DFT results

We ran vdW-DF-cx on CaFeOS in Cmc21 (-1.5% biaxial strain in the (001) plane, other dimensions held) and found that its maximum spin magnetic moment on a single atom is 2.898 Bohr magnetons. When Bi1 Ni1 Sc1 in No. 216 (at the lattice parameters of ScNiSb) is calculated with DFT (PBEsol), the maximum spin magnetic moment on a single atom is 0.000 Bohr magnetons, the Poisson's ratio (Voigt–Reuss–Hill average) is 0.276, the longitudinal wave speed c_L in a polycrystal is 4.918 km s⁻¹, the isotropic aggregate V_S is 2.735 km s⁻¹ and the Debye temperature (elastic) is 344.0 K. When rhombohedral BiFeO3 in No. 161 (biaxially strained by +1% in the (0001) plane) is calculated with MS2, the maximum spin magnetic moment on a single atom is 2.118 Bohr magnetons. When unstrained BiFeO3 (perovskite, R3c) is measured, the ordered moment is 3.7 μB (for Fe, neutron diffraction). We ran DFT (PBE) on Cr1 F6 K2 Tl1 in No. 225 and found that its maximum spin magnetic moment on a single atom is 2.817 Bohr magnetons. When Co1 Ga8 Y2 in No. 123 is calculated with DFT (PBE), the maximum spin magnetic moment on a single atom is 0.000 Bohr magnetons. We ran vdW-DF-cx on Na4CuPdF8 in P-1 (+1.6% biaxial strain in the (100) plane, other dimensions held) and found that its maximum spin magnetic moment on a single atom is 0.674 Bohr magnetons. We ran DFT (PBE) on MgLa2CrO6 in R-3 (remark: doubtful) and found that its maximum spin magnetic moment on a single atom is 1.643 Bohr magnetons. We ran DFT (r2SCAN) on RbKCrF5 in C2/m and found that its maximum spin magnetic moment on a single atom is 2.850 Bohr magnetons. When Co1 F8 In2 in No. 14 is calculated with DFT (r2SCAN), the maximum spin magnetic moment on a single atom is 2.780 Bohr magnetons. We ran PBE+U on Li1 Ni1 O4 Sn1 in No. 74 and found that its maximum spin magnetic moment on a single atom is 1.260 Bohr magnetons. We ran DFT (PBE) on Cd1 Mn1 Se1 Te1 in No. 160 (spins antiparallel between neighbouring (10-10) planes) and found that its maximum spin magnetic moment on a single atom is 4.695 Bohr magnetons. When Cr1 O3 Y1 in No. 161 is calculated with DFT (PBE), the maximum spin magnetic moment on a single atom is 2.640 Bohr magnetons. As measured, Cr1 O3 Y1 (orthorhombic perovskite, Pnma) has an ordered moment of 2.45 μB (for Cr, 12 K, neutron powder diffraction). We ran hybrid DFT (HSE06) on S4 Sn1 V1 in No. 156 and found that its maximum spin magnetic moment on a single atom is 1.293 Bohr magnetons. We ran DFT (r2SCAN) on Fe2 O8 Pd3 Pt1 in No. 2 and found that its maximum spin magnetic moment on a single atom is 4.000 Bohr magnetons. When Na2MnNiF7 in Imma is calculated with DFT (r2SCAN), the maximum spin magnetic moment on a single atom is 3.750 Bohr magnetons. When Au1 Cr2 O4 in No. 227 is calculated with DFT (r2SCAN), the maximum spin magnetic moment on a single atom is 2.830 Bohr magnetons. We ran DFT (PBE) on Ag3 Al6 Ca1 Fe2 in No. 191 and found that its maximum spin magnetic moment on a single atom is 1.840 Bohr magnetons. When LiFeF3 in Cmc21 (+1.2% biaxial strain in the (001) plane) is calculated with DFT (PBEsol), the maximum spin magnetic moment on a single atom is 3.503 Bohr magnetons. When Bi1 Na1 Ni2 O4 in No. 129 is calculated with PBE+U, the maximum spin magnetic moment on a single atom is 1.740 Bohr magnetons. When Mn1 Na6 O5 in No. 107 is calculated with DFT (r2SCAN), the maximum spin magnetic moment on a single atom is 2.890 Bohr magnetons. We ran DFT (r2SCAN) on Co3 Li4 O8 Ru1 in No. 166 and found that its maximum spin magnetic moment on a single atom is 2.870 Bohr magnetons. We ran DFT (PBE) on Eu1 Mg2 Sb2 in No. 164 (under 6 GPa) and found that its maximum spin magnetic moment on a single atom is 6.794 Bohr magnetons. When O8 Ta1 V3 in No. 65 is calculated with DFT (PBE), the maximum spin magnetic moment on a single atom is 1.338 Bohr magnetons. We ran DFT (PBEsol) on an ultrathin sheet of Cl6 Co1 Cr1 (uniaxial strain ε_xx = +1%, x ∥ shortest lattice vector) and found that its maximum spin magnetic moment on a single atom is 2.630 Bohr magnetons, its strain energy per atom is 0.324 meV per atom and its σ_2D (uniaxial, tensile positive) is 0.383 N/m. We ran PBE+U on ordered Sr0.5Ca0.5Mn2O4 in No. 71 and found that its maximum spin magnetic moment on a single atom is 3.740 Bohr magnetons. When Na2MnO3 in C2/m is calculated with PBE+U, the maximum spin magnetic moment on a single atom is 3.240 Bohr magnetons. When C1 Co1 Pd4 in No. 14 is calculated with DFT (PBE), the maximum spin magnetic moment on a single atom is 1.300 Bohr magnetons. We ran DFT (r2SCAN) on Cr1 La1 O6 Te1 in No. 163 (+1.5% uniaxial strain parallel to [11-20]) and found that its maximum spin magnetic moment on a single atom is 2.830 Bohr magnetons, its strain energy per atom is 1.500 meV per atom and its longitudinal stress in uniaxial tension (+) or compression (−) is 2.532 GPa. We ran DFT (PBE) on Al2 La1 O6 Ti1 in No. 121 and found that its maximum spin magnetic moment on a single atom is 1.025 Bohr magnetons. We ran DFT (r2SCAN) on Ca2 Fe1 Nb1 O6 in No. 11 and found that its maximum spin magnetic moment on a single atom is 4.090 Bohr magnetons. When monoclinic NiWO4 (spins antiparallel between neighbouring (100) planes) is calculated with vdW-DF, the maximum spin magnetic moment on a single atom is 1.546 Bohr magnetons and the E − E(FM start) is -25.61 meV per Ni atom. As measured, NiWO4 (P2/c) has an ordered moment of 2.25 μB (for Ni, by neutron diffraction, on a single crystal). We ran DFT (PBE) on SrMnO3 in C2221 (+3% biaxial strain in the (001) plane) (remark: not the ground state) and found that its maximum spin magnetic moment on a single atom is 2.787 Bohr magnetons. Experimentally, unstrained SrMnO3 (4-layer polytype, C2221) has an ordered moment of 2.27 μB (for Mn, neutron powder diffraction).